DFT results

PET-MAD-S 1.6+D3(BJ) (machine-learned potential) gives triclinic C10H7N3 [P-1] ((010) biaxial strain, ε = +1.2%) a V/N of 10 Å^3/atom. In experiments on unstrained C10H7N3 (P-1), the volume is 10.36 Å³/atom (114 K, diffraction).